formula, symmetry, system, theory, remark, result
TlSmW2O8, "C2/c, monoclinic", -, "the study of doping limits (r2SCAN, against HSE06's band edges)", -, CBM energy minus n-type Fermi-level pinning energy 0.51 eV; p-type pinning level E_pin − E_VBM 1.18 eV
GaSi64, P-43m, -, r2SCAN, -, magnetization M 0.00 μB/atom
Nb3C, "Pmmn, orthorhombic", isolated Pd impurity, r2SCAN, -, solution energy of Pd 1.49 eV; palladium solution energy E_sol at saturation 2.48 eV; relaxation volume of the Pd solute -2.7 Å3
C49 hafnium digermanide, -, (010) surface plane, r2SCAN, "on (010), next to Ge and Hf", "DFT-r2SCAN reaction barrier for H2 dissociation starting from the free molecule and clean surface 0.56 eV; ΔE‡_diss(H2*, r²SCAN) 0.64 eV; TS energy for H2 bond scission calculated with the r2SCAN meta-GGA 0.56 eV; EFS(H2 dissociation, adjacent fragments, r²SCAN) 0.47 eV"
V5Ru6Ge, P2/m, -, r2SCAN, -, G-modulus 107 GPa; elastic modulus 281 GPa
Mg5ZnO6, "C2/m, monoclinic", Mg self-interstitial, the study of a defect in DD-RSH-CAM (on r2SCAN's structures), -, donor level below the CBM (DD-RSH-CAM) 1.00 eV; DD-RSH-CAM depth of the defect's deepest level from the nearer band edge 1.33 eV
TaBO4, I41/amd, -, r2SCAN, -, hole polaron level depth (ε_pol − E_VBM) 1.01 eV; EST (hole) 0.09 eV; depth of the small hole polaron state localised on oxygen 1.01 eV
Sr2CaF6, "Immm, orthorhombic", -, "a hybrid's calculation of manganese's light (HSE06 ΔSCF on r2SCAN+U's structure, scaled to measurement)", -, luminescence energy of divalent manganese 2.422 eV
ScZr30Sn18Si5, "R-3m, rhombohedral", -, r2SCAN, -, largest site-resolved magnetic moment 0.67 μB; spontaneous magnetization 0.00 T; unsigned degree of spin polarisation at EF 0.00 %; energy of the lowest non-ferromagnetic order relative to the ferromagnetic state -6 meV per magnetic atom
PdCu2, "P-3m1, trigonal", -, r2SCAN with the RPA's correction, -, mean energy of a vacancy set including the random-phase approximation correction 1.31 eV
Hg12Cd11BO24, "C2/m, monoclinic", (11-1) surface plane, r2SCAN, perhaps lowered by a distortion, γ_surf 0.18 J/m²
CdAlSbSe, "R3m, rhombohedral", neutral missing Se atom, r2SCANh, -, change in total cell magnetization due to one vacancy 0.00 μB
Hf3TiN4, "R-3m, rhombohedral", isolated Ru impurity, r2SCAN, -, solution energy of Ru 2.38 eV; ruthenium solution energy E_sol at saturation 2.38 eV; relaxation volume of the Ru solute -2.4 Å3
Ca5Ni2Sb, "I4/mcm, tetragonal", -, PBEsol, -, formation energy from the elements -0.39 eV per atom
Be8Sn8SbAs12P3, C2, (10-1) surface, r2SCAN, -, γ_surf 0.83 J/m²
Ca3LaPd4, "Amm2, orthorhombic", "(001) surface plane, slab: large", "BEEF-vdW, on RPBE's structures", -, energy of adsorption Ead of hydrogen at the BEEF-vdW level -0.30 eV; energy of adsorption Ead of sulfur at the BEEF-vdW level -2.49 eV; E_ads(H) − E_ads(S) (BEEF-vdW) 2.19 eV